DFT results

When Co5RuAl6 (Cmmm, no. 65) is calculated with PET-OMat-S (machine-learned potential), the lowest zone-center optical phonon frequency (negative if imaginary) is 151.2 cm^-1.
We ran DFT-HSE06 on La6GeBi2 (Amm2) and found that its calculated bandgap energy is 0.0 eV.
When Ca3HfSnO7 (I4mm) is calculated with G0W0+BSE, the BSE refractive index at 589 nm is 1.945.
We ran HSE12 on Ag8Fe (I4/mmm) (remark: not the ground state) and found that its magnetization M is 0.4 μ_B/atom.
We ran DFT-r2SCAN on TaTi3C2Si2 (Pmm2, no. 25) and found that its V/N is 14 Å^3/atom.
We ran TPSSh on C6F8O4 (P-1, no. 2) (at p = 3 GPa) and found that its calculated lowest direct bandgap is 4.126 eV.
When CdHg2ZnS4 (P3m1, no. 156) is calculated with DFT-HSE06, the V/N is 24 Å^3/atom.
When Ta6Bi2P (P-62m, no. 189) is calculated with DFT (LDA), the DOS near EF (about ±0.2 eV) is 0.563 states/eV per atom.
When orthorhombic KNbO3 (at p = 5 GPa) is calculated with DFT-HSE06, the distance from Nb to its farthest first-shell neighbor is 2.121 angstrom and the volume strain εV is -3.725 %.
We ran r2SCAN+D3(BJ) on HgI (Pm-3m, no. 221) (at p = 0.5 GPa) and found that its DOS near EF (about ±0.2 eV) is 0.322 states/eV per atom, its average band velocity magnitude at EF is 8.755 10⁵ m/s and its enthalpy relative to the I4/mmm phase is 271.7 meV per atom.
We ran DFT-r2SCAN on Hf5Mn4Cu (P4/mmm, no. 123) and found that its magnetization M is 0.9 μ_B/atom.
When PtCu (Pm-3m, no. 221) is calculated with MEAM (force field), the V/N is 13 Å^3/atom.
We ran PET-MAD-S 1.6 (machine-learned potential) on NaBrF6 (R-3m) (remark: without LO-TO splitting) and found that its ω_max(Γ) is 566 cm^-1.
When MnPd8 (I4/mmm, no. 139) (AFM, alternating (110) planes) is calculated with DFT-HSE06, the calculated bandgap energy is 0.0 eV.
We ran DFT-HSE06 on CeWO4 (C2/c, no. 15) (remark: doubtful: it includes the strain energy of another functional's geometry) and found that its enthalpy of formation is -2.8 eV atom⁻¹.
When PdPt3Se8 (R-3, no. 148) (+2.4% biaxial strain parallel to (0001), zero out-of-plane strain) is calculated with GFN1-xTB (tight binding), the DOS near EF (about ±0.4 eV) is 0.502 states/eV per atom, the energy relative to the unstrained structure is 15.88 meV per atom and the ⟨σ∥⟩ (tension positive) is 4.932 GPa.
When ZrHfMoN3 (I4mm) is calculated with DFT-PBEsol, the DOS near EF (about ±0.2 eV) is 0.448 states/eV per atom.
When Co4Pd3Ni3 (P3m1, no. 156) is calculated with DFT-r2SCAN, the DOS near EF (about ±0.2 eV) is 1.002 states/eV per atom, the spin polarization near EF is -71.32 % and the maximum site-projected spin moment is 2.065 Bohr magnetons.
When Mg2AuInS4 (I-42m, no. 121) is calculated with PET-MAD-S 1.6 (machine-learned potential), the V/N is 23 Å^3/atom.
When BiCrI6 (C2, no. 5) is calculated with r2SCAN+rVV10 (remark: doubtful), the directional harmonic mean hole mass ⟨1/mh*⟩⁻¹ is 1.555 m_e.
In the lab, C4F12O5Sb2 (C2/c) at ambient pressure shows a volume of 14.76 Å³/atom (diffraction). We ran r2SCAN+D4 on C4F12O5Sb2 (C2/c, no. 15) (at p = 1 GPa) and found that its V/N is 13 Å^3/atom.
We ran PET-MAD-S 1.6+D3(BJ) (machine-learned potential) on TiNAt (Pmmn, no. 59) and found that its isotropic shear modulus μ (Hill approximation) is 30.81 GPa, its Young's modulus (Voigt–Reuss–Hill average) is 76.79 GPa and its Voigt-Reuss-Hill Poisson ratio ν_VRH is 0.246.
We ran rev-vdW-DF2 on TiZrV2Se8 (P2/m, no. 10) (at p = 1 GPa) and found that its magnetization M is 0.2 μ_B/atom.
When Ti4TaC5 (I4/m, no. 87) (at p = 10 GPa) is calculated with HSEsol+SOC, the DOS near EF (about ±0.2 eV) is 0.153 states/eV per atom.